Within Stillinger-Weber (force field), Cd5Hg2S6Te (R3m) is found to have a Voigt–Reuss–Hill shear modulus of 31.68 GPa, an aggregate Young's modulus Y (VRH) of 81.05 GPa, an elastic constant C11 of 107.3 GPa, an elastic constant C12 of 40.28 GPa, an elastic constant C13 of 36.65 GPa and an elastic constant C33 of 109.1 GPa.
Ag2FIn2Sb (P4mm) (10 GPa) was studied in GGA-PBE, where its calculated band gap Eg equals 0.00 eV.
A free-standing 2D crystal of tin monosulfide (SnS) (+3% in-plane biaxial strain) was studied in LDA, where its VBM depth below vacuum equals 4.87 eV.
Within PBE0, InScN2 (P3m1) (+2% biaxial strain in the (0001) plane) is found to have a calculated Eg^dir of 3.140 eV.
Sr2BiTaO6 (Pmm2) was studied in revPBE, where its lowest zone-center optical phonon frequency (negative if imaginary) equals -92.56 cm⁻¹.
Within GGA-PBEsol, CuO (F-43m) is found to have an elastic constant C44 of 35.31 GPa and a Poisson's ratio (Voigt–Reuss–Hill average) of 0.443. Experiment gives CuO (C2/c) a Poisson's ratio of 0.31 (polycrystal, measured elastic data extrapolated to full density).
GeN8Si4Ti (I-4) was studied in GFN1-xTB (tight binding) (remark: doubtful), where its mh* (harmonic average over directions) equals 3.457 mₑ.
Within PET-OMat-S+D3(BJ) (machine-learned potential), AsGa2P (Cm) is found to have a Voigt–Reuss–Hill shear modulus of 44.11 GPa, an aggregate Young's modulus Y (VRH) of 110.5 GPa, a Poisson's ratio (Voigt–Reuss–Hill average) of 0.252, a HV (empirical estimate) of 6.661 GPa, a longitudinal sound velocity vl (polycrystalline) of 5.302 km s⁻¹ and a vt (polycrystal) of 3.052 km s⁻¹.
Within GGA-PBEsol, hafnium titanate (HfTiO4) (Pc) ((010) plane strained biaxially by -0.5%) is found to have a lattice constant a of 4.816 Å, a unit-cell parameter b of 5.295 Å, a unit-cell edge length c of 4.952 Å, a density of 7.668 g/cm^3, a mean NN distance of 1.913 Å and a shortest bond length from Ti to its first coordination sphere of 1.830 Å. Measurements on unstrained HfTiO4 (Pbcn) find a density of 7.21 g/cm³.
tetragonal tungsten disilicide ((001) plane strained biaxially by -1.2%) was studied in GGA-PBEsol, where its lattice constant a equals 3.165 Å, its unit-cell edge length c equals 7.856 Å, its density equals 10.13 g/cm^3, its mean NN distance equals 2.590 Å, its shortest bond length from W to its first coordination sphere equals 2.590 Å and its longest W–X distance (X = first-shell neighbor) equals 2.625 Å. Measurements on unstrained WSi2 (C11b, I4/mmm) find a = 3.2, c = 7.81 Å. Measurements on unstrained WSi2 (tetragonal, I4/mmm) find a density of 9.87 g/cm³ (theoretical density).
MnNiGaSn (F-43m) was studied in AM05, where its formation enthalpy equals 0.15 eV/atom.
CdO2Zn (P63mc) was studied in MACE-MPA-0+D3(BJ) (machine-learned potential), where its cell volume per atom equals 14.2 Å3/atom.
Within revPBE, tungsten (W) is found to have a cell volume per atom of 16.3 Å3/atom. When it is measured, the volume is 15.85 Å³/atom (298 K, diffraction).
Within rev-vdW-DF2, MoO6Te (Pmn21) ((010) plane strained biaxially by +2%) is found to have a cell volume per atom of 12.4 Å3/atom.
Within GGA-PBEsol, tetracobalt nitride (Co4N) (Pm-3m) (ISPIN = 1) is found to have a lattice constant a of 3.630 Å, a density of 8.667 g/cm^3 and a mean NN distance of 1.966 Å. As measured, Co4N (Pm-3m) has a = 3.738 Å.
Within LDA+SOC, a sheet of MoReS4 (+1.6% biaxial strain in its plane) is found to have an electron work function of 4.72 eV.
BiKNaNbO6 (Pmmm) was studied in GGA-PBE, where its formation enthalpy equals -1.77 eV/atom.
Within LDA, zirconium monosilicide (ZrSi) (Cmmm) is found to have a mean density of states in a window of roughly ±0.2 eV centred on EF of 0.460 states/eV per atom and an average Fermi velocity of 4.875 10⁵ m/s.
Within GGA-PBEsol, Ga3NPAs (P3m1) is found to have an elastic constant C33 of 197.0 GPa, an elastic constant C44 of 44.03 GPa, a Poisson's ratio (Voigt–Reuss–Hill average) of 0.290, a HV (empirical estimate) of 6.693 GPa, a longitudinal sound velocity vl (polycrystalline) of 5.423 km s⁻¹ and a vt (polycrystal) of 2.950 km s⁻¹.
Within LDA, LaO6Sc2Y (Cm) (+2.25% [100] uniaxial strain) is found to have a cell volume per atom of 12.9 Å3/atom.
Cl12Cs4HfPb (R-3m) was studied in GGA-PBEsol, where its density equals 3.985 g/cm^3, its mean NN distance equals 2.753 Å, its lattice constant a equals 7.343 Å, its unit-cell edge length c equals 35.95 Å and its average Pb-site bond length (6 nearest neighbors) equals 2.538 Å.
WTi3Se5Te3 (P3m1) (at 2 GPa) was studied in r²SCAN, where its mean density of states in a window of roughly ±0.4 eV centred on EF equals 0.467 states/eV per atom.
Within GGA-PBEsol, N3TaTiZr (P-3m1) (P-3m1-type order, 33% pairs of dissimilar atoms) is found to have a mean density of states in a window of roughly ±0.4 eV centred on EF of 0.394 states/eV per atom and a relative energy vs. P3m1 ordering of -0.241 meV/atom.
Within GGA-PBE, Co3Te4 (Fd-3m) is found to have a cell volume per atom of 21.0 Å3/atom.
Within PBE+D3(BJ), Ca3Hg2 (P4/mbm) ((110) plane strained biaxially by +0.75%) is found to have a mean density of states in a window of roughly ±0.2 eV centred on EF of 0.786 states/eV per atom.
magnesium metagermanate (MgGeO3) (C2/m) (+1.5% [100] uniaxial strain, lateral dimensions fixed) was studied in HSE06@PBE, where its calculated band gap Eg equals 4.44 eV. When unstrained MgGeO3 (Pbca) is measured, the optical gap is 5.68 eV (polycrystal, 295 K, diffuse reflectance).
GeTi2SnO6 (Fm-3m) was studied in r²SCAN (remark: doubtful), where its electron band mass equals 0.66 mₑ.
Within r²SCAN, AlAs2B (I212121) (-1% [001] uniaxial strain) is found to have an electron band mass of 0.35 mₑ.
IrO8Ru3 (Cmmm) was studied in GFN1-xTB (tight binding), where its Voigt–Reuss–Hill shear modulus equals 67.85 GPa, its aggregate Young's modulus Y (VRH) equals 179.9 GPa, its Poisson's ratio (Voigt–Reuss–Hill average) equals 0.326, its longitudinal sound velocity vl (polycrystalline) equals 5.730 km s⁻¹, its vt (polycrystal) equals 2.913 km s⁻¹ and its Debye characteristic temperature from elastic data equals 439.8 K.
Within GGA-PBE, LaLuO6Y2 (Cm) is found to have a cell volume per atom of 14.5 Å3/atom.
silver(III) oxide (Ag2O3) (Fdd2) was studied in PET-OMat-S+D3(BJ) (machine-learned potential), where its cell volume per atom equals 12.5 Å3/atom. Measurements on Ag2O3 (Fdd2) find a volume of 12.36 Å³/atom (diffraction).
AlB3N4 (Imm2) was studied in PBE+D3(BJ), where its lowest zone-center optical phonon frequency (negative if imaginary) equals -218.1 cm⁻¹.